Q: What does DFT-PBEsol give for Sr₃Si₃H₂ (Cmcm)?
A: The calculated density is 3.47 g cm⁻³ and the density of states at the Fermi level is 0.34 per eV per atom.

Q: What does DFT-r2SCAN give for PdLi₃NaH₄ (I4mm)?
A: The magnetization M is 0.0 μ_B/atom.

Q: What does DFT-HSE06 give for Ca₂AsI (R3̄m)?
A: The theoretical Eg is 2.2 eV.

Q: What does time-dependent LDA give for ScRh6P4 (P-6m2)?
A: The position of the main maximum of −Im(1/ε) in TD-DFT is 23.8 eV.

Task: estimate the G0W0@r²SCAN result for LiNaSi₂C₄ (P3m1).
Answer: theoretical smallest vertical QP gap minus fundamental QP gap (G₀W₀ without e–h interaction) 0.00 eV

Task: estimate the DFT-HSE06 result for MoLiCsO₄ (F4̄3m).
Answer: theoretical Eg^dir 6.12 eV
In the lab, MoLiCsO4 (F-43m) shows an optical gap of 4.2 eV (single crystal, optical absorption edge).

Q: What does DFT-r2SCAN give for GaCu₄Ca (P6̄m2)?
A: The atomic volume is 15 Å³ per atom.

Q: What does DFT-r2SCAN give for Li₃Ge (R3̄m)?
A: The width of the spectral range with hyperbolic behavior is 0.00 eV, the CIELAB chroma is 10, the lightness L* is 62, the a* value is 0.00, the b* component in CIE L*a*b* color space is -10 and the lowest plasma energy ħω_p over all polarisations is 4.52 eV.